DFT-r2SCAN gives LaCuAl3 (space group I4mm) a magnetic moment of 0.00 μB/atom. DFT-r2SCAN gives orthorhombic Ti3C (space group Immm, #71) a magnetic moment of 0.00 μB/atom. r2SCAN+rVV10 gives tetragonal SnLa2RaOS (space group P4/nmm, #129) a magnetic moment of 0.00 μB/atom. DFT-r2SCAN predicts that tetragonal AlFe2B2 (space group P4/mbm, #127) has a magnetic moment of 0.60 μB/atom. Experimentally, FeAl0.5B (alloy, Cmmm) has a saturation moment per atom of 0.488 μB (5 K, SQUID saturation magnetization).